Computed values

| Compound | Symmetry | Method | V/N [Å3/atom] | experimental value |
|---|---|---|---|---|
| NaCl-type thulium phosphide | - | r2SCAN | 21.7 | - |
| garnet-type Sr3Sc2Ge3O12 | - | HSE06 | 13.1 | - |
| Sr3SbN | P63/mmc | r2SCAN+rVV10 | 27.9 | - |
| LaMg3Rh | P21/m | r2SCAN | 23.3 | - |
| tetragonal Ti5Zn2Al intermetallic | P4/mmm, No. 123 | r2SCAN | 16.1 | - |
| LaPtGe | I41md | r2SCAN | 23.1 | - |
| monoclinic Ca2AlTaO6 (calcium aluminum tantalum oxide) | P2_1/c, No. 14 | r2SCAN | 11.1 | - |
| tetragonal CrNbO5 (chromium niobium oxide) | P4/n, No. 85 | r2SCAN+U+rVV10 | 12.7 | - |
| sphalerite-type cadmium telluride | - | r2SCAN | 35.2 | volume 34.01 Å³/atom (diffraction) |
| BaLaO | P4/nmm | r2SCAN+rVV10 | 38.4 | - |
| CrB-type VB | Cmcm | PBEsol | 8.8 | volume 9.16 Å³/atom (295 K, diffraction) |
| orthorhombic RbNbS3 (rubidium niobium sulfide) | Cmc2_1, No. 36 | r2SCAN | 29.3 | - |